Calculated properties

| Crystal | Space group | System | Method | Result | lab value |
|---|---|---|---|---|---|
| Mg₆Mo | #225 | - | DFT-HSE06 | theoretical band gap E_g 0.00 eV | - |
| MnPt6In | P4/mmm | - | r²SCAN+SOC | total magnetic moment per atom 0.56 Bohr magnetons per atom | - |
| Al₃CoHf₂ | #194 | - | MACE-MPA-0 (machine-learned potential) | formation energy from the elements -0.50 eV atom⁻¹ | - |
| Ti₂NbZr₃Ge₄ | #38 | biaxial ε_∥ = +1.6%, (100) plane | DFT-r2SCAN | R at 589 nm 49.34 %; refractive index at a wavelength of 589 nm 3.385; 589 nm extinction coefficient 2.738; refractive index at a wavelength of 193 nm 2.079; 193 nm extinction coefficient 2.636 | - |
| rutile vanadium dioxide | #136 | uudd state | DFT-PBEsol | total magnetic moment per atom 0.00 Bohr magnetons per atom | - |
| Ta₂SrCa₃O₉ | #164 | - | DFT-HSE06 | formation energy from the elements -2.98 eV atom⁻¹ | - |
| Pb2Mg2SnSe5 | R3m | - | DFT-PBEsol | cell volume per atom 24.9 Å^3/atom | - |
| bcc Fe | Im-3m | - | EAM (force field) | cell volume per atom 11.6 Å^3/atom | volume 11.76 Å³/atom (298 K, diffraction) |